At the r2SCAN0 level, monoclinic NiSO$_{4}$·H$_{2}$O in C2/c, monoclinic (remark: in its own antiferromagnetic order) shows a net magnetic moment μ of 0.0 μ_B/atom.

According to r2SCANh, orthorhombic C2 Ce1 Ni1 in Amm2, orthorhombic has a stiffness matrix element C33 of 268 GPa, a stiffness matrix element C44 of 120 GPa and a stiffness matrix element C66 of 77.0 GPa.

Experimentally, Cl1 O8 Pb2 Se2 V1 (P21) has a volume of 15.75 Å³/atom (293 K, diffraction). At the optB86b-vdW level, monoclinic Cl1 O8 Pb2 Se2 V1 in P2$_{1}$, monoclinic shows an average volume per atom of 16 Å³/atom.

According to PBEsol, orthorhombic Ag4 O7 V2 in Pbca, orthorhombic (remark: it relaxed far from the starting structure) has a unit cell dimension a of 11.059 angstrom, a lattice constant b of 14.171 angstrom and a c lattice constant of 18.625 angstrom.

At the PBE0 level, filled skutterudite CeFe4P12 shows a stiffness matrix element C33 of 372 GPa, a stiffness matrix element C44 of 138 GPa and a stiffness matrix element C66 of 138 GPa.

In the lab, Fe3Al2Si3O12 (Ia-3d) shows a volume of 9.57 Å³/atom (293 K, diffraction). According to BLYP, Fe3Al2Si3O12 in Ia-3d has an average volume per atom of 10 Å³/atom.

Experimentally, N2 O6 Sr1 (Pa-3) has a refractive index of 1.5665 (cubic, at 589 nm). According to r2SCAN+D3, cubic N2 O6 Sr1 in Pa$\bar{3}$, cubic (remark: of the electrons alone, at long wavelengths) has a refractive index of 1.58 and a birefringence of 0.000.

When Zr (P63/mmc) is measured, the longitudinal speed of sound is 4.77 km/s (ultrasonic), the transverse speed of sound is 2.357 km/s (hcp, polycrystal, 97.6% purity, textured) and the Debye temperature is 291 K (low-temperature value). According to BEEF-vdW, α-Zr has a speed of sound for longitudinal waves of 4.73 km s⁻¹, a transverse sound speed c$_{T}$ of 2.40 km s⁻¹ and a characteristic Debye temperature Θ of 278 K.

As measured, Au1 In2 (Fm-3m) has a Debye temperature of 187 K (CaF2 type, calorimetric, extrapolated to 0 K). At the revPBE level, cubic Au1 In2 in Fm$\bar{3}$m, cubic shows a speed of sound for longitudinal waves of 2.77 km s⁻¹, a transverse sound speed c$_{T}$ of 1.37 km s⁻¹ and a characteristic Debye temperature Θ of 155 K.

In the lab, Bi4Ge3O12 (I-43d) shows a static permittivity of 16 (eulytine, single crystal). At the LDA level, BGO (Bi$_{4}$Ge$_{3}$O$_{12}$) shows a static k value of 16.

At the optB86b-vdW level, TaMn$_{2}$ Laves phase shows a Ta spin moment of 0.01 μB and a Mn spin moment of 0.83 μB.

When B2 C1 Ni2 Tm1 (I4/mmm) is measured, a = 3.487, c = 10.586 Å (295 K, neutron diffraction). According to rVV10, tetragonal B2 C1 Ni2 Tm1 in I4/mmm, tetragonal has a unit cell dimension a of 3.519 angstrom and a c lattice constant of 10.528 angstrom.

According to LAK, Cr3Si-type Mo$_{3}$Si has an incompressibility of 246 GPa.

At the LDA level, normal spinel MgAl$_{2}$O$_{4}$ shows a highest zone-centre mode frequency (LO/TO splitting included) of 848 cm^-1.

At the r2SCAN level, xenotime YPO4 in I41/amd shows an atomisation energy per atom of 6.45 eV per atom.

Measurements on ReB2 (P63/mmc) find a Debye temperature of 738 K (polycrystal, 300 K, from elastic constants, resonant ultrasound spectroscopy). According to HSEsol, hexagonal ReB2 in P63/mmc has a characteristic Debye temperature Θ of 774 K.

Measurements on CsCl (Pm-3m) find a C44 of 8.07 GPa. At the HSE06 level, α-CsCl shows a stiffness matrix element C33 of 34.4 GPa, a stiffness matrix element C44 of 5.9 GPa and a stiffness matrix element C66 of 5.9 GPa.

In the lab, ZnS (P63mc) shows a volume of 19.81 Å³/atom (diffraction). At the rev-vdW-DF2 level, wurtzite ZnS shows an average volume per atom of 20 Å³/atom.

At the HSEsol level, garnet-type Co$_{3}$Al$_{2}$Si$_{3}$O$_{12}$ shows an aggregate shear modulus of 95.3 GPa, a Young's modulus (isotropic average) of 246 GPa, an isotropic Poisson's ratio of 0.289, a stiffness matrix element C11 of 326 GPa, a stiffness matrix element C12 of 128 GPa and a stiffness matrix element C13 of 128 GPa.

According to vdW-DF3-opt2, KTP-type RbTiO(PO$_{4}$) has a formation energy per atom of -2.8 eV per atom.

In the lab, Sb2S3 (Pnma) shows a formation enthalpy of -36 kcal/mol (298 K). According to r2SCAN0, stibnite Sb$_{2}$S$_{3}$ in Pnma, orthorhombic has a formation energy per atom of -0.3 eV per atom.

According to HSE06+D3, Cs2ZnGe3Te8 in P212121 has a formation energy per atom of -0.5 eV per atom.

At the B3LYP level, tetragonal Ge2 Na2 Se6 Zn1 in I4/mcm, tetragonal shows a formation energy per atom of -0.7 eV per atom.

In experiments on F1 Li1 (Fm-3m), the volume is 8.17 Å³/atom (diffraction). According to r2SCAN, cubic F1 Li1 in Fm$\bar{3}$m, cubic has an average volume per atom of 8 Å³/atom.

As measured, NbAl3 (I4/mmm) has a = 3.845, c = 8.601 Å (diffraction). At the HSEsol level, D022 NbAl$_{3}$ in I4/mmm, tetragonal shows a unit cell dimension a of 3.809 angstrom and a c lattice constant of 8.541 angstrom.

In experiments on VSi2 (P6422), the formation enthalpy is -125.6 kJ/mol (hexagonal). According to PBE+D3, C40 VSi2 in P6422 has a formation energy per atom of -0.6 eV per atom.

Experiment gives AlN (F-43m) a highest zone-centre phonon of 646 cm⁻¹ (film, infrared spectroscopic ellipsometry). According to PET-MAD, harmonic, on a structure that the potential relaxed and DFT didn't, w-AlN (remark: without LO-TO splitting) has an ω$_{max}$(Γ) of 732 cm^-1.

When Ga2S3 (Cc) is measured, the band gap is 2.8 eV. According to rVV10, α′-Ga$_{2}$S$_{3}$ in Cc, monoclinic has a theoretical direct gap E$_{g}$^dir of 1.43 eV.

In experiments on ZrCl2 (R3m), a = 3.382, c = 19.378 Å (3-layer polytype, single crystal, single-crystal X-ray diffraction). According to optB86b-vdW, 3R-ZrCl$_{2}$ has a unit cell dimension a of 3.380 angstrom and a c lattice constant of 19.382 angstrom.

According to vdW-DF-cx, Magnéli phase V$_{4}$O$_{7}$ has a net magnetic moment μ of 0.5 μ_B/atom.

When InSb (F-43m) is measured, the band gap is 0.18 eV (sphalerite, at Γ). At the r2SCAN0 level, InSb-I (geometry: r2SCAN-rVV10) shows a theoretical band-gap energy of 1.1 eV.

At the revPBE level, GdPdBi in F-43m shows an average volume per atom of 27 Å³/atom.